Computed values

compound, space group, system, method, remark, result, experimental value
HfSiC2, R3m, +0.5% uniaxial strain along [1-100], PBE, -, volume 13.3 Å3/atom, -
SrAu₅, P6/mmm, -, r2SCAN, -, volume 21.4 Å3/atom, volume = 21.10 Å³/atom (diffraction)
PbAl₂HfO₆, Imm2, -, PW91, doubtful: it includes the strain energy of another functional's geometry, formation energy -2.69 eV per atom, -
HfSeTe, -, ultrathin sheet, HSEsol, -, calculated energy gap 0.37 eV, -